Computed values

TiSe [Pnma, No. 62] by PBEsol => unit cell dimension a 6.404 Å, lattice parameter b 3.408 Å, c-axis length 6.174 Å, D_calc 6.251 g cm⁻³, mean nearest-neighbour distance 2.514 Å [measured: a = 6.462, b = 3.494, c = 6.222 Å (diffraction, on the paper's own axes)]